DFT results

With r2SCAN, we obtain for Sn2Au [Pnnm, no. 58] ((010)-plane biaxial strain: +3%) a volume of 26 Å^3/atom. Experiment gives unstrained Sn2Au (Pbca) a volume of 23.88 Å³/atom (diffraction).
Calculations on NbTiK2O6 [Fm-3m, no. 225] with PBEsol yield a volume of 12 Å^3/atom.